Fe<sub>3</sub>CoPdNi [#8], uniaxial strain ε = +1.2% along [001] by EAM (force field) -> atomic volume 12 Å³/atom
Fe6ZnGa [P2/m] by MACE-MPA-0 (machine-learned potential) -> atomic volume 12 Å³/atom
Cd<sub>2</sub>PCl [#156] by LDA -> atomic volume 26 Å³/atom
Pt<sub>3</sub>Au<sub>5</sub> [#99] by PET-OMat-S (machine-learned potential) -> atomic volume 17 Å³/atom
3R-MoS<sub>2</sub> by LDA -> atomic volume 17 Å³/atom; vs observed: volume 17.68 Å³/atom (diffraction)
Bi2Te2ClI [P3m1] by PBE+D3(BJ) -> atomic volume 35 Å³/atom
BaSrTi2O6 [P4/mmm] by PBE -> atomic volume 13 Å³/atom
MnFePt [Fmm2] by MACE-MPA-0 (machine-learned potential) -> atomic volume 14 Å³/atom